Simulation summary

We ran TPSS on Cr4CoRh (F-43m) (remark: doubtful: it includes the strain energy of another functional's geometry) and found that its formation energy is 0.14 eV/atom.
When Mo7Ru (Im-3m) is calculated with DFT-LDA, the formation energy is 0.07 eV/atom.
We ran WC on strontium acetylide (SrC2) (P-1) (at the lattice parameters of CaC2) and found that its lowest optical phonon at the zone centre (negative if imaginary) is 244.2 cm⁻¹.
When Au5Si (C2/m) is calculated with r²SCAN, the formation energy is 0.05 eV/atom.
We ran WC on SrLa2Cu3Ag3 (P-62m) (remark: doubtful: it includes the strain energy of another functional's geometry) and found that its formation energy is -0.13 eV/atom.
We ran DFT-LDA on Pd3Te8 (R-3) and found that its density of states within about 0.4 eV of the Fermi level is 0.536 states/eV per atom.
We ran HSE on Rb3K3Cd6AsP5 (P31m) and found that its calculated band gap is 0.87 eV.
We ran rVV10 on NdOAt (P4/nmm) and found that its volume is 26.9 Å³/atom.
We ran HSE on CrPt4Ni3 (I4/mmm) (uniaxially strained by -1.2% along [001]) and found that its net magnetic moment is 0.91 μB/atom.
We ran r2SCAN+D3(BJ) on C2H4P4 (Cc) and found that its lowest optical phonon at the zone centre (negative if imaginary) is 13.28 cm⁻¹.
We ran GGA-PBEsol on CoPd5 (P-6m2) (biaxially strained by -0.8% in the (0001) plane) and found that its calculated band gap is 0.00 eV.
When PuRu3C (Pm-3m) is calculated with GGA-PBEsol, the lattice constant a is 4.107 Å, the density is 13.41 g/cm³ and the mean distance to the nearest neighbour is 2.224 Å. As measured, PuRu3C (Pm-3m) has a = 4.136 Å (polycrystal, X-ray diffraction).
When trirutile-type lithium hexafluorotitanate (under 6 GPa pressure) is calculated with evGW@r2SCAN (remark: doubtful: differences from other cells or methods may come from unequal k-meshes, smearings or other settings), the calculated smallest direct gap is 11.16 eV.
When diindium trisulfide (In2S3) (Cm) is calculated with HSE, the volume is 29.9 Å³/atom. In experiments on In2S3 (R-3c), the volume is 21.83 Å³/atom (diffraction).
When LaBi2O4Cl (P4/mmm) (+1% biaxial strain in the (001) plane, other dimensions held) is calculated with PBEsol+D3(BJ)-ATM, the energy relative to the unstrained cell is 2.628 meV/atom and the mean in-plane stress, positive in tension is 2.444 GPa.
We ran PET-OMat-S (machine-learned potential) on Lu3Ru2Zn4 (C2/m) and found that its bulk modulus is 79 GPa.
We ran BEEF-vdW on Zr4VN5 (R-3m) and found that its volume is 11.5 Å³/atom.
We ran HSE12s on Hf4Fe4Cu2Rh2AlIn3 (Fmm2) (+1% biaxial strain in the (001) plane, other dimensions held) (remark: doubtful) and found that its net magnetic moment is 0.34 μB/atom.
We ran BEEF-vdW on SnMoS2Se2 (Pm) (under 2 GPa pressure) and found that its density of states within about 0.2 eV of the Fermi level is 0.355 states/eV per atom.
When rock-salt YN (Fm-3m) (-0.75% uniaxial strain along [001]) is calculated with HSE, the density is 5.901 g/cm³, the mean distance to the nearest neighbour is 2.423 Å, the shortest distance from N to its first shell of neighbours is 2.423 Å, the longest distance from N to its first shell of neighbours is 2.445 Å and the mean transverse strain is 0.162 %. In experiments on unstrained YN (Fm-3m), the density is 5.89 g/cm³ (X-ray density).
When ilmenite-type calcium metastannate (biaxially strained by -3% in the (0001) plane) is calculated with HSE, the mean electron effective mass is 0.39 m_e.
When Ti2MoRh (Fm-3m) is calculated with rSCAN, the density of states within about 0.4 eV of the Fermi level is 0.782 states/eV per atom.
We ran SOGGA on tripotassium hexafluoroaluminate (K3AlF6) (R-3) (remark: without LO-TO splitting) and found that its highest zone-center phonon frequency is 562 cm-1.
We ran AM05 on Hf4Pt2In5 (P2/m) and found that its density of states within about 0.4 eV of the Fermi level is 0.494 states/eV per atom.
We ran DFT-LDA on Ga3AsTe3 (R3m) and found that its volume is 26.0 Å³/atom.
When Rb2N2F (C2/m) (+1.2% shear strain between [001] and [010]) is calculated with SG4, the density of states within about 0.2 eV of the Fermi level is 0.497 states/eV per atom.
When KScTe2 (P63/mmc) is calculated with SevenNet-0 (machine-learned potential) (remark: without LO-TO splitting), the highest zone-center phonon frequency is 193 cm-1.
We ran PET-MAD-S 1.6 (machine-learned potential) on Zr2Zn3Al3 (Pmmm) (-1.5% biaxial strain in the (100) plane) and found that its volume is 16.3 Å³/atom.
We ran PET-OMat-S (machine-learned potential) on CaPb2Zr3O9 (Cmmm) (under 4.5 GPa pressure) and found that its volume is 14.1 Å³/atom.
When CoPt3Al12 (P4/mmm) (biaxially strained by -2.25% in the (001) plane) is calculated with r²SCAN, the strain normal to the (001) plane is 1.555 %.
We ran GGA-PBEsol on Ag2NiPbO4 (P2/m) (remark: not the ground state) and found that its formation energy is -0.56 eV/atom.
When beta-tellurium(VI) oxide (uniaxially strained by -1.6% along [0001]) is calculated with GGA-PBEsol, the calculated band gap is 1.44 eV. Experimentally, unstrained TeO3 (VF3-type rhombohedral (phase I, beta-TeO3), R-3c) has a band gap of 3.25 eV (powder).